Simulation summary

As measured, La2CCl (R-3m) has a volume of 23.54 Å³/atom (diffraction). When La2CCl (R-3m) is calculated with HSE03+SOC, the V/N is 24 A^3/atom.
We ran optB86b-vdW on Re2GaC (No. 160) and found that its V/N is 13 A^3/atom.
We ran PET-OMAD-S (machine-learned potential) on TaVNi6 (No. 65) and found that its V/N is 11 A^3/atom.
We ran HSE on MgY3Ga2 (No. 123) and found that its V/N is 24 A^3/atom.
We ran vdW-DF3-opt2 on CsVN2 (No. 227) and found that its V/N is 18 A^3/atom.
When ScAgCuSn (No. 216) is calculated with BEEF-vdW, the V/N is 19 A^3/atom.
When ilmenite-type zinc metastannate is calculated with r2SCAN+rVV10, the V/N is 11 A^3/atom.
We ran rev-vdW-DF2 on PtSeSO8 (No. 8) (biaxially strained by +0.8% in the (010) plane) and found that its V/N is 14 A^3/atom.
Experiment gives BaNbO3 (Pm-3m) a volume of 13.18 Å³/atom (diffraction). When cubic BaNbO3 is calculated with DFT-LDA, the V/N is 13 A^3/atom.
As measured, TaSi2 (P6422) has a volume of 14.47 Å³/atom (diffraction). When TaSi2 (tantalum disilicide) (No. 63) is calculated with MS-PBEl, the V/N is 15 A^3/atom.
We ran GGA-PBEsol on Mo2IrRu5Al4 (No. 139) and found that its V/N is 14 A^3/atom.
When Mg4BiSbAs2O12 (Amm2) is calculated with r2SCAN+D4, the V/N is 13 A^3/atom.
We ran HSE on V5Au (No. 65) and found that its V/N is 14 A^3/atom.
We ran GGA-PBEsol on Zr2NbC (P-6m2) and found that its V/N is 17 A^3/atom.
We ran r2SCAN+SOC on Y2ZrZn (P4mm) and found that its V/N is 26 A^3/atom.
When BaHfAs2O8 (No. 147) is calculated with GGA-PBEsol, the V/N is 15 A^3/atom.
When MgAg2GeS4 (No. 111) is calculated with r2SCAN+rVV10, the V/N is 22 A^3/atom.
When NbTa2W3 (P-3m1) is calculated with PET-OMat-S (machine-learned potential), the V/N is 17 A^3/atom.
We ran optB88-vdW on LaSe2 (lanthanum diselenide) (No. 71) (biaxially strained by +0.75% in the (010) plane) and found that its V/N is 30 A^3/atom.
We ran vdW-DF-cx on CsRb2InBr4 (No. 10) and found that its V/N is 41 A^3/atom.
When In4PAs2Sb (No. 115) is calculated with GGA-PBEsol, the V/N is 29 A^3/atom.
We ran r2SCAN+SOC on MoWGe4 (No. 65) and found that its V/N is 15 A^3/atom.
We ran GGA-PBEsol on Mg4ZnO5 (No. 87) (biaxially strained by +1% in the (100) plane) and found that its V/N is 10 A^3/atom.
We ran r2SCAN+rVV10 on Ba2Cu3AgO4 (No. 12) (uniaxial strain ∥ [010]: +1%) and found that its V/N is 17 A^3/atom.
We ran GGA-PBEsol on Zn2SO (No. 26) and found that its V/N is 15 A^3/atom.
We ran r2SCANh+SOC on Cs2SnGeF2Br4 (No. 6) and found that its V/N is 31 A^3/atom.
We ran OFR2 on Cs2SiH6 (Fm-3m) and found that its V/N is 16 A^3/atom.
We ran PET-MAD-S 1.6 (machine-learned potential) on In5PAs2Sb2 (Imm2) and found that its V/N is 30 A^3/atom.
When InAl2P3 (No. 119) (P = 8 GPa) is calculated with GFN1-xTB (tight binding), the V/N is 21 A^3/atom.
When Co2GaGe (No. 225) (biaxially strained by +4.5% in the (001) plane) is calculated with MACE-MPA-0 (machine-learned potential), the V/N is 12 A^3/atom.
When half-Heusler TiPtGe (F-43m) (-3% biaxial strain in the (110) plane) is calculated with SCAN+rVV10, the V/N is 16 A^3/atom.
When Na2PbSnCl6 (No. 146) is calculated with PBEsol+D3, the V/N is 27 A^3/atom.